Within HSE06, CuAg3In4S8 (space group Pm) (remark: doubtful: the step to a band edge, which was taken from another method's bands, may not hold here) is found to have a calculated band gap of 0.0 eV.

Experimentally, Hf0.5Ti0.5O2 (orthorhombic, Pbcn) has an optical gap of 3.42 eV (film, as deposited, indirect allowed transition, XPS Hf:Ti 0.48:0.52, optical absorption). Within PBE, ordered Hf0.5Ti0.5O2 (space group #11) is found to have a calculated band gap of 3.1 eV.

The (11-20) face of MgGaAlO4 (space group #160) (4.8 Å film) was studied in BLYP, where its calculated band gap equals 2.7 eV.

Within HSE06, La2OSe2 (space group #14) is found to have a calculated band gap of 3.0 eV.

Within HSE06@PBE, the (11-20) face of ordered Mg0.5Zn0.5Te (space group #156) (4.4 Å film) is found to have a calculated band gap of 3.6 eV.

As measured, bulk YPO4 (I41/amd) has an optical gap of 8.55 eV (powder, 7 K, exciton peak in VUV luminescence excitation spectrum). The (110) face of tetragonal YPO4 (4.9 Å film) was studied in PBE0, where its calculated band gap equals 6.8 eV.

PbSnGe2Se3S (space group #8) was studied in HSE06@PBE, where its calculated band gap equals 1.2 eV.

Within r2SCAN, the (001) face of MoO2 (space group #227) (8.1 Å film) is found to have a calculated band gap of 0.3 eV.

Within vdW-DF, the (010) face of Ga3Pd7 (space group #12) (8.2 Å film) is found to have a calculated band gap of 0.0 eV.

Within LDA, B5N2P3 (space group #44) is found to have a calculated band gap of 0.6 eV.

Within PBEsol, Al6CuNi2Pt (space group #156) is found to have a calculated band gap of 0.0 eV.

Within HSEsol, ordered Sc0.5In0.5N (space group #25) is found to have a calculated band gap of 2.4 eV.